Formula; Space group; Case; Method; Remark; Result; measured
CaBr2; P-31m; -; r²SCAN+rVV10; -; volume 32 Å3/atom; CaBr2 (Pnnm): volume = 32.74 Å³/atom (diffraction)
scandium zirconium selenide ScZr2Se4; Cmmm; -; r²SCAN; -; "solar-weighted absorptance of a planar surface 49 %; localized surface plasmon resonance quality factor −ε_1/ε_2 at 633 nm 0.08; reflectance (633 nm) 27 %; T_vis (10 nm film) 71 %"; -
rubidium rhodium arsenide RbRh2As2; I4/mmm; -; r²SCAN+rVV10; -; "mean absorption cross section per unit volume of a small sphere in water at wavelengths from 700 to 1350 nm 8.1 μm² per μm³; mean absorption cross section per unit volume of a small sphere in water at wavelengths from 400 to 700 nm 13.6 μm² per μm³"; -
calcium indium tantalum oxide Ca2InTa3O10; P4/mmm; -; r²SCAN; -; formation energy per atom -3.0 eV atom⁻¹; -
cesium bismuth hydride Cs2BiH; Cmcm; -; r²SCAN; -; volume 42 Å3/atom; -
Na2C2O4; I41/amd; -; PBEsol; -; ρ 2.53 g/cm³; -
SrLaBr5; Cc; -; r²SCAN; -; volume 32 Å3/atom; -
ThMgTl; P-62m; -; r²SCAN; -; "ρ 9.32 g/cm³; ΔE vs. competing phases 9 meV/atom; atomisation energy per atom 3.45 eV atom⁻¹; total DOS at the Fermi energy 0.49 per eV per atom"; -
tantalum molybdenum boride TaMoB2; Amm2; -; r²SCAN; -; "ρ 11.53 g/cm³; ΔE vs. competing phases -5 meV/atom; atomisation energy per atom 7.20 eV atom⁻¹; total DOS at the Fermi energy 0.37 per eV per atom"; -
F4GeSn; C2221; -; r²SCAN+rVV10; -; "ρ 4.50 g/cm³; ΔE vs. competing phases 54 meV/atom; atomisation energy per atom 4.16 eV atom⁻¹"; -
silver bismuth indium telluride Ag2BiInTe4; I-42m; -; r²SCAN+rVV10; -; "ρ 6.15 g/cm³; ΔE vs. competing phases 100 meV/atom; atomisation energy per atom 2.86 eV atom⁻¹"; -
strontium nickel cobalt oxide SrNiCo2O6; C2/m; temperature: 300; Boltzmann equation in PET-OMat (on a structure that the potential relaxed and DFT didn't); -; "mean LTC at 300 K (phonon Boltzmann equation, machine-learned force field) 7.40 W m⁻¹ K⁻¹; lattice thermal conductivity along the most conductive direction at 300 K from the Boltzmann transport equation with a machine-learned potential 9.50 W m⁻¹ K⁻¹; κ_L along the lowest-κ direction at 300 K (MLIP, BTE) 4.00 W m⁻¹ K⁻¹; max/min LTC anisotropy at 300 K (MLIP-BTE) 2.37; orientation-averaged phonon thermal conductivity at 300 K excluding phonon-isotope scattering (BTE with MLIP force constants) 7.50 W m⁻¹ K⁻¹; average fractional linewidth Γ/ω at T = 300 K from the phonon BTE with an ML potential 1.7 %"; -
Li-Ba-In compound LiBaIn4; Pmma; -; r²SCAN, for the best-conducting or the mean polarisation; -; lowest plasmon excitation energy (polarization-averaged or polarized along the best-conducting direction) 10.46 eV; -
cesium arsenide CsAs; P63/mmc; -; r²SCAN; -; total magnetic moment per atom 0.0 Bohr magnetons per atom; -
AlB2-type AgB2; -; -; r²SCAN; -; formation energy per atom 0.5 eV atom⁻¹; -
Cs4PtH4; I4/mmm; -; r²SCAN; -; "ν of the most intense IR absorption 414 cm-1; I_IR of the most intense line 4683 km/mol per formula unit; total integrated infrared absorption intensity per unit volume 37.37 km/mol per Å³; strongest IR peak intensity normalized to the sum of all IR intensities 48 %; maximum phonon frequency ω_max at the Gamma point (no NAC) 1963 cm-1"; -
Ba-Rh-Pd compound Ba2Rh3Pd; R-3m; -; r²SCAN+rVV10; the magnetic order is undecided; total magnetic moment per atom 0.2 Bohr magnetons per atom; -
F7S2Sb; P1; -; HSE06; -; calculated minimum direct band gap 2.31 eV; -
β-AsBiO4; -; -; DD-r²SCANH with spin-orbit coupling; -; calculated energy band gap 4.5 eV; -
Nb-Au-Cd compound Nb2Au3Cd2; I4/mmm; -; r²SCAN+rVV10; -; "net transport spin polarization along the majority-spin direction 0.0 %; √⟨v_F²⟩ 5.64 10⁵ m/s; ħω_p (minimum over directions) 4.65 eV; bulk resistivity times mean free path, ρ_0λ 10.1 10⁻¹⁶ Ω m²; product of bulk resistivity and mean free path along the most favourable axis 8.6 10⁻¹⁶ Ω m²; ρλ along the worst axis 15.9 10⁻¹⁶ Ω m²"; -
C15b CaMgNi4; -; -; r²SCAN; -; formation energy per atom -0.1 eV atom⁻¹; -
Sr-Ga-Sn compound SrGaSn; P63/mmc; wavelength: 633, thickness: 10; r²SCAN+rVV10; -; "chroma in the L*a*b* color space 1; solar-weighted absorptance of a planar surface 47 %; visible light transmittance of a film 10 nm thick 17 %; width of the photon-energy interval showing hyperbolic behaviour 0.00 eV; absolute reflectance anisotropy between polarizations at 633 nm 1 points"; -
yttrium scandium oxide YScO3; R3c; -; r²SCAN; -; total magnetic moment per atom 0.0 Bohr magnetons per atom; -
thallium bismuth sulfide TlBiS2; R-3m; -; r²SCAN+rVV10, averaged at 300 K; -; average hole effective mass 0.25 m0; -
lithium vanadium technetium oxide LiV2TcO9; P4/n; -; r²SCAN; without LO-TO splitting; maximum zone-center phonon frequency (no LO-TO splitting) 1073 cm-1; -
Ba-Mg-Cd compound BaMg4Cd4; I4/mmm; wavelength: 800, thickness: 10; PBEsol, for the best-conducting or the mean polarisation; -; lowest plasmon excitation energy (polarization-averaged or polarized along the best-conducting direction) 8.39 eV; -
magnesium hafnium nitride MgHfN2; I41/amd; -; r²SCAN; -; average electron effective mass 0.28 m0; -
BS2Tl; R-3m; -; HSE06; -; calculated energy band gap 2.4 eV; -
H3Na3O2; C2; -; G₀W₀@r²SCAN; -; "minimum direct G0W0 band gap (r2SCAN starting point) 8.02 eV; lowest direct bandgap relative to the fundamental bandgap (one-shot GW from r2SCAN) 0.35 eV"; -
BaNNbO2; Pmc21; -; derived from perturbation theory for the dielectric response (r²SCAN); -; "highest principal index of refraction 2.52; largest principal value of Z*(Nb) 7.17 e"; -
GaSbSe; P3m1; -; r²SCAN+rVV10; -; average electron effective mass 0.12 m0; -
PbGeTeO6; P312; -; r²SCAN+rVV10, an upper bound; -; "energy gain from the polar distortion 0.0 meV/atom; polarisation reversal barrier 0.0 meV/atom"; -